Calculated properties

| Crystal | Symmetry | System | Theory | Remark | Result | measured |
|---|---|---|---|---|---|---|
| ZrTi4N5 | I4/m | (310) surface | PBEsol | - | work function Φ 2.78 eV | - |
| GdAg7CdSn3Te4Se8 | P1 | - | r2SCAN | - | ρ_calc 5.92 g cm⁻³; E_compound − E_competing phases 70 meV/atom; crystal binding energy relative to isolated atoms 3.09 eV per atom | - |
| CsCr6Te8 | P-3 | - | PBEsol | - | bulk modulus 41 GPa | - |
| NaPd₈Se₄Br₈ | P4̄m2 | - | r2SCAN | - | E_form -0.52 eV per atom | - |
| Ca₃CuAu₆Ge₄(010) | Imm2 | - | r2SCAN | - | work function Φ 3.53 eV | - |
| Dy3CdO2(BH4)2Br4F | P3 | (0001) surface | HSE06, as a correction to r²SCAN+rVV10 | 4f levels left out | IP_HSE06 8.24 eV; electron affinity χ calculated with HSE06 3.18 eV | - |
| Zr₂Os₃Ga | P6₃/mmc | - | LDA | - | bulk modulus 252 GPa | - |
| LiMg₂₆Se₂₆I | F4̄3m | - | PBEsol | - | net spin moment 0.00 μB/atom | - |
| ZnAl₂P₂S | Pca2₁ | - | r2SCAN | - | bulk modulus 84 GPa | - |
| Hg₄CdTeS₄ | I4̄ | start: HSE06 | GW (G0W0@HSE06) | - | calculated band-gap energy 0.78 eV | - |
| Rb2LiCeF6 | Fm-3m | - | r²SCAN+U | - | G 16 GPa; modulus of elasticity in tension 42 GPa | - |
| TlGa2N3 | Cmc21 | - | G0W0@r²SCAN (with r²SCAN's spin-orbit coupling added) | - | minimum vertical band gap from one-shot GW with spin-orbit coupling 1.28 eV; calculated ΔE_g (direct minus fundamental, SOC-corrected G0W0) 0.00 eV | - |
| Ho₂ScNi₂(112̄0) | R3̄ | nonmagnetic calculation | r2SCAN | - | surface energy 1.24 J m⁻² | - |
| Be₂TiO₄ | R3̄ | - | r2SCAN | - | E_form -3.04 eV per atom | - |
| MnCu₂P₂ | P3̄m1 | - | r2SCAN | - | net spin moment 0.68 μB/atom | - |
| LiCa3YMg3S8 | R-3m | - | r2SCAN | - | net spin moment 0.00 μB/atom | - |
| Pd₂AuGe | Pnma | - | r2SCAN | - | net spin moment 0.00 μB/atom | - |
| YbGeF₆ | R3̄ | - | r2SCAN | - | bulk modulus 11 GPa | - |
| Li₁₉Zr₉CN₁₇ | Cm | - | r2SCAN | - | E_form -1.20 eV per atom | - |
| K₈Hg₂In₅VTe₁₆ | I4̄m2 | Cu interstitial (Cuᵢ) | r²SCAN+rVV10 | - | binding energy of an extra copper atom to the host lattice 0.04 eV; partial atomic volume of a single added Cu atom 11.0 Å^3; difference in total cell magnetic moment (with minus without one interstitial Cu atom) 1 Bohr magnetons | - |
| ScHf₃Al₈ | R3m | - | r2SCAN | - | net spin moment 0.00 μB/atom | - |
| SrYSc₄Ga₂Si₂S₂ | Pmmn | - | PBEsol | - | E_form -1.23 eV per atom | - |
| Pb4Pt3Sn5O24 | P2 | - | the study of doping limits (r²SCAN, against HSE06's band edges) | - | E_F − E_V at the p-type doping limit -0.25 eV; n-type Fermi-level pinning position below the conduction band edge -1.18 eV | - |
| YAlO₃ | Imma | - | r2SCAN | - | atomic volume 10.1 Å³ per atom | YAlO3 (P63/mmc): volume 12.34 Å³/atom (diffraction) |
| chalcostibite CuSbS₂ | - | scheme: MBD-FI, parts: layers | HSE06+MBD-FI (on r²SCAN+D4's structures) | - | E_exf (HSE06+MBD-FI) 48.7 meV/Å² | - |
| BaPd₂GeSi | Cc | - | r2SCAN | - | E_form -0.73 eV per atom | - |
| CaCu₂(BO₃)₂ | I4̄2m | - | r2SCAN | - | maximum on-site magnetic moment 0.66 Bohr magnetons; magnetization 0.00 T; min(E_non-FM) − E_FM -18 meV per magnetic atom | - |
| ScVC₂(101̄4) | R3̄m | - | the study of adsorption in HSE06 (starting from r²SCAN's structures) | - | E_ads(O) from HSE06 -0.59 eV | - |
| Nd₆Cu₁₆Al₇ | Fm3̄m | - | r2SCAN | - | E_form -0.33 eV per atom | - |
| SrScHf₂N₄(201) | C2/m | - | r2SCAN | - | surface energy 1.21 J m⁻² | - |
| SrFeO₄ | I4₁/a | - | r2SCAN | - | G 28 GPa; modulus of elasticity in tension 74 GPa | - |
| PdCu₄₇Ge₆ | P1 | - | r2SCAN | - | G 41 GPa; modulus of elasticity in tension 113 GPa | - |